SnMo3Nb3Ge (space group R3, no. 146); GGA-PBEsol; density of states within about 0.4 eV of the Fermi level 0.474 states/eV per atom
HfSe3 (space group P2_1/m, no. 11), Cu_{Hf}, 1/8 substitution; r²SCAN+rVV10; lattice constant a 5.427 Å; lattice constant b 3.717 Å; lattice constant c 9.503 Å; mean distance from the doped site to its 8 nearest neighbours 2.849 Å; change in volume per atom 0.575 %
W3TaS7Te (space group P1, no. 1), neutral V_{S} (site 5 of 7), vs. pure elements, 24 atoms/cell; r²SCAN (remark: doubtful: it includes the strain energy of another functional's geometry); formation energy 3.3 eV
AlPd5Sc2 (space group Pbam, no. 55), neutral V_{Pd} (next to 2 Al, 6 Pd and 4 Sc), 32 atoms per supercell; GGA-PBEsol; density of states within about 0.4 eV of the Fermi level 0.484 states/eV per atom
AgCrP2S6 (space group P2/c), sheet, 2 layers; rVV10 (remark: not the ground state; doubtful); hole mass (harmonic mean over directions) 1.403 m_e
In2Ti3, (10-11)-cut slab, approximately 8 Å thick, {411} in cubic notation, with cadmium replacing the outermost indium; GGA-PBEsol; density of states within about 0.2 eV of the Fermi level 1.294 states/eV per atom; spin polarisation near the Fermi level -8.39 %; largest spin moment on one atom 0.980 μB
Co (space group P6/mmm, no. 191); r²SCAN; density of states within about 0.2 eV of the Fermi level 0.707 states/eV per atom; mean Fermi velocity 3.765 10⁵ m/s; spin polarisation near the Fermi level -64.97 %; largest spin moment on one atom 1.825 μB [experiment: Co (P63/mmc): ordered moment 1.71 μB (powder, for Co)]
Li2O (space group P42/mnm), (001) surface, 9.2 Å film; evGW0@r²SCAN (remark: doubtful); calculated smallest direct gap 6.103 eV